Calculated properties

## SnSiO4 (F-43m)
PBEsol results
bulk modulus: 109 GPa

## MoS2, freestanding sheet, 2L, θ = 0°, S-over-hollow registry
HSE06 results
remark: doubtful
IP: 5.8 eV

## Au2CuPdIn3Sn (Pmm2), 3/3 SL
PBE results
electronic density of states near the Fermi level (within about 0.4 eV): 0.363 states/eV per atom

## Ga3SbPAs (Pmm2), 1 + 1 superlattice
HSE06@PBE results
calculated band gap: 0.9 eV

## In2GaAlAs2P2 (Pmm2), 2 + 2 superlattice
LDA results
average distance between P and its 4 nearest neighbours: 2.453 Å

## AgAu (P4/nmm), 4 + 4 superlattice
PBEsol results
remark: doubtful: the k-mesh, or the interpolation on it, may be too coarse
electronic density of states near the Fermi level (within about 0.4 eV): 0.287 states/eV per atom

## ScInGa2O6 (R3), 1/1 SL
revPBE results
remark: doubtful: it includes the strain energy of another functional's geometry
ΔE_f: -2.0 eV/atom

## ScTlSeS (P2/m), 1/1 SL
PBE results
CBM effective mass: 0.82 m0

## MoN (P63/mmc)
r2SCAN results
electronic density of states near the Fermi level (within about 0.4 eV): 0.380 states/eV per atom

## Ti2NbVSi3Pd (Pmm2), 1/1 SL
PET-OMAD-S (machine-learned potential) results
remark: doubtful: it relaxed to a cell whose proportions differ from the given one's by over 8%
bulk modulus: 164 GPa

## GaS, sheet, two layers, turned 180°, S over Ga
SCAN results
calculated E_g (direct): 2.745 eV

## HfGeZr2O8 (P1), 2/2 SL
PBE results
average distance between Ge and its 7 nearest neighbours: 2.153 Å

## TaS2, freestanding sheet, bilayer, 180° twist, S on top of S
rSCAN results
electronic density of states near the Fermi level (within about 0.2 eV): 0.724 states/eV per atom

## SnSe2, freestanding sheet
rev-vdW-DF2 results
remark: doubtful: it includes the strain energy of another functional's geometry
ΔE_f: -0.3 eV/atom

## RbNaH2O2 (Pm)
GW (G0W0 from PBE) results
calculated band gap: 5.3 eV

## WMoS4 (P-6m2)
PBE results
direction-averaged hole mass m_h (harmonic mean): 0.676 m0

## MnCdSn2N2P2 (P3m1), 1/1 SL
PBE results
electronic density of states near the Fermi level (within about 0.4 eV): 0.437 states/eV per atom
spin polarization ratio near the Fermi energy: 0.79 %
largest local spin magnetic moment μ_spin: 1.699 μB

## ZnPbHg2S2Te2 (P3m1), 3/3 SL
PBE results
ΔE_f: -0.2 eV/atom

## PtSSe, sheet, two layers, parallel, Se over S
PBE+D3(BJ) results
remark: doubtful
CBM depth below vacuum: 5.3 eV

## PdBrCl (P2/c), 2/2 SL
rev-vdW-DF2 results
volumetric mass density: 4.812 g/cc
⟨d_NN⟩: 2.394 Å
a-axis length: 12.43 Å
lattice constant b: 3.883 Å
lattice constant c: 6.481 Å
angle β between the conventional lattice vectors a and c: 101.9 deg

## FeCoB2 (Pmn2_1)
TPSS results
net spin moment: 0.3 μ_B/atom

## CoRhNi2Cu2 (Pmm2), 1 + 1 superlattice
PBEsol results
ΔE_f: 0.1 eV/atom

## NiPdGe2 (Pmn2_1), 2/2 SL
PBEsol results
ΔE_f: -0.4 eV/atom

## face-centered cubic Ir
r2SCAN results
electronic density of states near the Fermi level (within about 0.4 eV): 0.913 states/eV per atom
orientationally averaged unscreened plasma frequency: 10.71 eV
⟨ρλ⟩ (orientational average): 3.733 10⁻¹⁶ Ω m²
expt.: Ir (Fm-3m): product of resistivity and mean free path 3.8 10⁻¹⁶ Ω m² (film, 295 K, by Fuchs' model, Fuchs-Sondheimer fit of resistivity against thickness)